Calculated properties

Na5IO6 in C2/m was studied in QSGW, where its least direct gap by QSGW equals 7.04 eV.
Within r2SCAN, LiSbO3 in R-3 is found to have a volume of 11.3 Å³/atom. Experiment gives LiSbO3 (Pnna) a volume of 10.78 Å³/atom (diffraction).
Within r2SCAN, Mg2Au3PaO6 in C2/m is found to have a magnetic moment of 0.00 μB/atom.
(Be, O)-codoped GaSe (10^16.6 and 10^16 cm⁻³, respectively) grown at 900 °C and an anion share of 1 was studied in r²SCAN, where its log10 of the holes per cm³ equals 16.15, its log10 of the compensating charge per cm³ equals 14 and its supersaturation equals 0.256 eV.
VPS in Immm was studied in PBE, where its volume equals 14.3 Å³/atom.
Within r2SCAN, Sr4MgRe2O12 in R-3 is found to have a density of 6.24 g/cm³ and a cohesive energy of 5.68 eV/atom.
Within r2SCAN, LiAl3B2O8 in P21/c is found to have an electronic permittivity by r2SCAN of 2.95.
KAlSe2 in I-42d was studied in r2SCAN, where its density equals 3.24 g/cm³, its energy above competing phases equals 50 meV/atom and its cohesive energy equals 3.68 eV/atom.